PET-OMat-S (machine-learned potential) run on cubic hafnium(IV) oxide (Fm-3m), external pressure of 4 GPa finished: volume = 10.7 Å^3/atom [experiment: HfO2 (Fm-3m) at ambient pressure: volume = 11.15 Å³/atom (diffraction)]
GW (G0W0 from PBE) run on Zr3TiO8 (P-4m2), at 10 GPa finished: calculated electronic band gap = 3.91 eV